First-principles data

According to PBE0, ScYAlN$_3$ (space group #156) has a calculated E$_{gap}$ of 2.03 eV. According to DFT (PBEsol), AlAs (at 2 GPa) has a mean atomic volume of 22.3 Å³/atom. Experiment gives AlAs (F-43m) at ambient pressure a volume of 22.67 Å³/atom (diffraction). At the LDA (VWN) level, Na$_2$ZnGe (space group #216) shows a near-Fermi-level density of states (DOS, window half-width ≈ 0.2 eV) of 0.088 states/eV per atom. At the DFT (PBE) level, SiGe$_3$O$_8$ (space group #71) (remark: doubtful: it includes the strain energy of another functional's geometry) shows an E$_f$ of -1.82 eV atom⁻¹.